MS2 predicts that a 2D slab of InS (indium sulfide) (in-plane εxx = εyy = -1.5%) has a calculated energy band gap of 2.59 eV. HSE predicts that Ti2N2ClBr (Pmm2) (-0.75% biaxial strain in the (001) plane) has a calculated energy band gap of 1.58 eV. GGA-PBE gives D022 VNi3 (I4/mmm) a calculated energy band gap of 0.00 eV. PBE0 predicts that CdAl2SnO6 (P-3m1) (+1.5% biaxial strain in the (0001) plane) has a calculated energy band gap of 1.02 eV. GGA-PBEsol gives MgZn3O4 (magnesium zinc oxide) (R3m) a calculated energy band gap of 0.99 eV. Experiment gives Mg0.25Zn0.75O (alloy, wurtzite, P63mc) a band gap of 3.8 eV (film, 300 K, optical absorption). HSE06@PBE gives CsCl (cesium chloride) (Fm-3m) (at the lattice parameters of RbCl) a calculated energy band gap of 6.37 eV. As measured, unstrained CsCl (Pm-3m) has a band gap of 8.2 eV. HSE predicts that Sr2PbZrO6 (Fm-3m) has a calculated energy band gap of 4.18 eV. GW (G₀W₀@PBE) predicts that NaCl-type RbBr has a calculated energy band gap of 6.85 eV. As measured, it has a band gap of 7.4 eV (rocksalt).